Simulation summary

Calculations on Nb₂SnO₆ (C2/m, No. 12) with HSE06 (remark: doubtful: two programs disagree under PBEsol) yield a computed band gap of 2.9 eV. Experiment gives Nb2SnO6 (C2/c) an optical gap of 2.33 eV (roughly, with about 2.45 eV in most powders from a flux, at an unstated temperature, by diffuse reflectance).
Calculations on neutral interstitial Cu (Cuᵢ) in GaAlSb₂ (R3m, No. 160) (supercell size: 32 atoms, reference: pure elements) with PBEsol yield an E_f of 1.4 eV.
With HSE06, we obtain for the (010) surface of Ba2SiO4 (P21/m) (14.2 Å film) an IP of 6.2 eV.
With PET-OMat-S (machine-learned potential), we obtain for Ta2CoIrGe2 (Pmc21) a shear modulus (VRH average) of 88.78 GPa, a Hill Young's modulus EH of 234.9 GPa, an ω_max(Γ) of the simulation cell of 284.4 cm-1, an alloy formation enthalpy from the Pnma parent compounds TaCoGe and TaIrGe of -3.186 meV/atom, a ν_VRH of 0.323 and a longitudinal wave speed cL in a polycrystal of 4.921 km s⁻¹.
With PBEsol, we obtain for the (112̄0) face of Cd₄HgS₂Se₃ (R3m, No. 160) (4.2 Å slab) a γ_surf of 0.3 J/m².
With GAM, we obtain for Pd8InSn2 (Immm) an electronic density of states near the Fermi level (within about 0.4 eV) of 0.328 states/eV per atom.
With MACE-MPA-0 (machine-learned potential), we obtain for neutral antisite Zn on the La sublattice (Zn(La)) (site 1 of 2) in La₃Ag₃Zn₈ (C2/m, No. 12) (supercell size: 28 atoms, reference: pure elements) an E_f of 2.0 eV.
With HSE06, we obtain for the (111) face of La₆CSb₂ (Fm3̄m, No. 225) (5.8 Å slab) a vacuum work function of 2.8 eV.
Calculations on Sc₂V₂O₇ (C2/m, No. 12) with LAK yield a computed max. energy gap near EF of 2.570 eV and a computed gap between the highest occupied and lowest unoccupied levels of 0.497 eV.
With PBEsol, we obtain for Ag-site Mn (Mn(Ag)) in Ag₂HgSnSe₂Te₂ (C2, No. 5) (substitution level 1/8) (remark: doubtful: the moment doesn't fit the electron count, so bands are partly filled on this k-mesh) a cell spin magnetic moment of 4.335 μ_B and a maximum site-projected spin moment of 4.023 μ_B.
With r²SCAN, we obtain for Ga-site In (In(Ga)) in Mn₂Ir₂Co₂GaSi (P4̄m2, No. 115) (substitution level 1/4) an a of 4.148 angstrom, a c-axis length of 5.948 angstrom, a mean dopant–neighbour distance over the 8 closest atoms of 2.652 angstrom and a ΔV/V (per-atom volumes) of 1.655 %.
Calculations on RbYIn2I6 (R3) with MVS yield a computed max. energy gap near EF of 2.633 eV and a computed gap between the highest occupied and lowest unoccupied levels of 2.633 eV.